Calculated properties

Formula, Space group, Case, Functional, Result, expt.
Cu2ZnGeTe2Se2, P1, -, r²SCAN, calculated minimum vertical band gap 0.263 eV, -
ordered Zn0.5Cd0.5S0.5Se0.5, Cm, at 0.5 GPa, DFT-LDA, calculated minimum vertical band gap 0.835 eV, "Zn0.5Cd0.5S0.5Se0.5 (wurtzite, P63mc): band gap 2.45 eV (film, 300 K, optical transmission)"
Cu2HgBrCl2I, P1, -0.8% biaxial strain in the (001) plane, GFN1-xTB (tight binding), calculated minimum vertical band gap 2.226 eV, -
chalcopyrite copper aluminum sulfide, -, -, r²SCAN, calculated minimum vertical band gap 2.296 eV, band gap 3.5 eV (chalcopyrite)
Ba2PtO4, Pbam, -, HSE, calculated minimum vertical band gap 2.397 eV, -
SrAuP, P63/mmc, -, HISS, calculated minimum vertical band gap 0.164 eV, -
Y3ScO6, R-3, -1% uniaxial strain along [11-20], optB88-vdW, calculated minimum vertical band gap 4.632 eV, -
AgInGeSe4, I-4, -, DFT-LDA, calculated minimum vertical band gap 0.731 eV, -
In2Al2PAs3, Cm, -, vdW-DF-cx, calculated minimum vertical band gap 0.796 eV, -
MgAg2SiS4, I-42m, on the lattice of MgAg2GeS4, vdW-DF3-opt1, calculated minimum vertical band gap 1.386 eV, -
Li2TlCl3, Immm, -, HSE, calculated minimum vertical band gap 4.958 eV, -
LiNbRhTl, F-43m, -, HSE, calculated minimum vertical band gap 1.441 eV; harmonic mean of the directional hole effective masses 0.343 mₑ, -